Simulation summary

Calculations on tetragonal ordered PbS₀.₅Se₀.₅ (#141) (pressurized to 2 GPa) with DFT-LDA yield a calculated bandgap of 0.00 eV. Measurements on PbS0.5Se0.5 (alloy, Fm-3m) at ambient pressure find a band gap of 0.33 eV (300 K).
Calculations on cubic In1 Mg1 Rh1 Zr1 (#216) with HSE06 hybrid DFT yield a D(E) averaged from about 0.2 eV below to about 0.2 eV above E_F of 0.432 states/eV per atom and an average Fermi velocity of 4.508 10⁵ m/s.
Calculations on cubic Be4 O1 Te3 (#215) with HSE06 hybrid DFT yield an electron effective mass m* of 0.40 mₑ.
With DFT-LDA, we obtain for tetragonal Ag2 Ba1 Mg2 (#139) a D(E) averaged from about 0.2 eV below to about 0.2 eV above E_F of 0.555 states/eV per atom.
With r2SCAN meta-GGA, we obtain for Cu2CdGeSeSTe2 (Cm) a ρ of 5.662 g/cm³, a mean NN distance of 2.419 Å, a length of lattice vector a of 8.340 Å, a b of 8.396 Å, a c lattice constant of 7.023 Å and an angle β between the conventional lattice vectors a and c of 126.0 °.
Calculations on tetragonal Ba2 F5 Fr1 (#139) with PET-MAD-S 1.6 (machine-learned potential) yield an average volume per atom of 22.1 Å³ per atom.
With DD-RSH-CAM, we obtain for trigonal Br1 Co1 O6 Sr1 (#149) a calculated bandgap of 5.49 eV.
Calculations on MoSi2-type Ti2Pd (I4/mmm) (-3% biaxial strain in the (100) plane) with DFT (PBEsol) yield a D(E) averaged from about 0.2 eV below to about 0.2 eV above E_F of 0.726 states/eV per atom, an average Fermi velocity of 3.712 10⁵ m/s, an E_strained − E_unstrained of 20.66 meV per atom and a mean in-plane stress σ_∥ (positive = tensile) of -6.638 GPa.
With DFT-LDA, we obtain for Pd2PtAg (P4/mmm) an average volume per atom of 14.7 Å³ per atom.
Calculations on tetragonal Co1 Mo2 (#140) with r2SCAN meta-GGA yield a product of resistivity and electron mean free path along the c direction of 7.828 10⁻¹⁶ Ω m².
With r2SCAN+SOC, we obtain for Hf4ZnGeC2 (P-6m2) (remark: doubtful: the average over energy may be far from the value at the Fermi level itself, and can even change the other way) a D(E) averaged from about 0.2 eV below to about 0.2 eV above E_F of 0.376 states/eV per atom.
Calculations on cubic Ca1 In1 La1 Sn1 (#216) with PET-OMat-S (machine-learned potential) yield a modulus of rigidity (Hill average) of 10.12 GPa, a Young's modulus (Voigt–Reuss–Hill average) of 28.14 GPa, an elastic modulus C11 of 43.49 GPa, an elastic modulus C12 of 42.53 GPa, an elastic modulus C44 of 31.45 GPa and a Hill-averaged Poisson ratio of 0.391.